Calculated properties

TaReS$_{2}$Se$_{2}$ (space group P$\bar{6}$m2, No. 187) by PBE+D3(BJ) → magnetic moment 0.05 μB per atom
Sn$_{2}$SbVO$_{6}$ (space group Pmm2, No. 25) by DFT-HSE06 → magnetic moment 0.08 μB per atom
ReCoBa2O6 (space group I4/mmm), with the lattice vectors of Sr2CoReO6 by DFT-PBE → magnetic moment 0.20 μB per atom
Ba4EuAl2Si7 (space group C2/m) by PBE+U → magnetic moment 0.51 μB per atom
Ru$_{3}$Ga (space group P6$_{3}$/mmc, No. 194) by DFT (LDA) → magnetic moment 0.00 μB per atom
FeCo2Pd (space group P4/mmm) by DFT (LDA) → magnetic moment 1.60 μB per atom
MnFe2Ni (space group Pmmm) by DFT-r2SCAN → magnetic moment 2.44 μB per atom
Ba$_{2}$NdSbO$_{6}$ (space group R$\bar{3}$, No. 148), ε_[0001] = -2.4%, uniaxial by DFT-PBE → magnetic moment 0.30 μB per atom
VReS2Te2 (space group P-6m2) by r2SCAN+D3(BJ) → magnetic moment 0.23 μB per atom
cobalt monoantimonide (space group P6$_{3}$/mmc, No. 194), constrained to the CoAs lattice by DFT-PBEsol → magnetic moment 0.00 μB per atom
CuMnSb (space group I-4m2), +1% biaxial strain in the (100) plane by rev-vdW-DF2 → magnetic moment 0.00 μB per atom
ordered Ba$_{0.5}$Ca$_{0.5}$CrO$_{3}$ (space group P4/mmm, No. 123) by DFT-PBEsol (remark: not the ground state) → magnetic moment 0.39 μB per atom
Fe$_{2}$CoNi (space group P2/m, No. 10), under uniaxial strain of +2% in the [010] direction, other dimensions fixed by DFT (LDA) → magnetic moment 1.94 μB per atom
MoNbTi$_{2}$O$_{8}$ (space group C2/m, No. 12), under biaxial strain of -2% in the (010) plane by DFT-PBE → magnetic moment 0.19 μB per atom
lead iron tantalate (space group Fm$\bar{3}$m, No. 225) by DFT-r2SCAN → magnetic moment 0.00 μB per atom
HfTi$_{2}$VO$_{8}$ (space group Pm, No. 6), under uniaxial strain of +2.4% in the [100] direction, other dimensions fixed by DFT-PBEsol → magnetic moment 0.08 μB per atom
Mg$_{4}$MnO$_{5}$ (space group R$\bar{3}$m, No. 166) by PBEsol+U → magnetic moment 0.50 μB per atom
SRO (space group I4/mcm, No. 140) by PW91 → magnetic moment 0.32 μB per atom; vs observed: SrRuO3 (orthorhombic distorted perovskite (GdFeO3 type), Pnma): saturation moment per atom = 0.28 μB (high-field magnetization)
TiV$_{2}$RuO$_{6}$ (space group R3, No. 146) by DFT (LDA) → magnetic moment 0.40 μB per atom
Li$_{5}$V$_{8}$O$_{16}$ (space group P$\bar{1}$, No. 2) by DFT-r2SCAN → magnetic moment 0.03 μB per atom
Mo$_{6}$CoAg (space group Pm$\bar{3}$, No. 200), under biaxial strain of -0.8% in the (001) plane by DFT-PBEsol → magnetic moment 0.13 μB per atom
ordered Hf$_{0.5}$Ti$_{0.5}$VO$_{4}$ (space group P2, No. 3), +1.6% (001) biaxial strain, out-of-plane dimension fixed by DFT-PBE → magnetic moment 0.17 μB per atom
VOCl (space group Pmmn), +0.75% biaxial strain in the (001) plane by rVV10 → magnetic moment 0.67 μB per atom
iron (space group I4/mmm, No. 139) by r2SCAN+rVV10 → magnetic moment 0.00 μB per atom; vs observed: Fe (bct, I4/mmm): saturation moment per atom = 2.2 μB (40 K, 0.8 nm film on MgO(001), Au capped, polarised neutron reflection)
Mo$_{2}$Co$_{21}$C$_{6}$ (space group Fm$\bar{3}$m, No. 225) by DFT-PBE → magnetic moment 0.59 μB per atom
ErGa$_{2}$ (space group P6/mmm, No. 191), under biaxial strain of -1% in the (10$\bar{1}$0) plane by SCAN → magnetic moment 0.97 μB per atom
Lu$_{3}$Ni$_{7}$B$_{2}$ (space group P6$_{3}$/mmc, No. 194) by DFT-PBE → magnetic moment 0.00 μB per atom
Na2Co2O3 (space group P21/c) by PBE+U → magnetic moment 0.00 μB per atom
MoVTe$_{4}$ (space group P$\bar{6}$m2, No. 187), under biaxial strain of -1.5% in the (0001) plane by DFT-r2SCAN → magnetic moment 0.17 μB per atom
Eu$_{3}$Pd$_{4}$Ag$_{2}$Sb$_{5}$ (space group Pmmn, No. 59) by PBE+U → magnetic moment 1.53 μB per atom
Mn2CoNi (space group Pmmm), -1% biaxial strain in the (001) plane by DFT (LDA) → magnetic moment 0.00 μB per atom
Fe$_{5}$Co$_{4}$Pt$_{2}$Ni$_{3}$ (space group P4mm, No. 99), ε_[001] = +3%, uniaxial by DFT-PBE → magnetic moment 1.69 μB per atom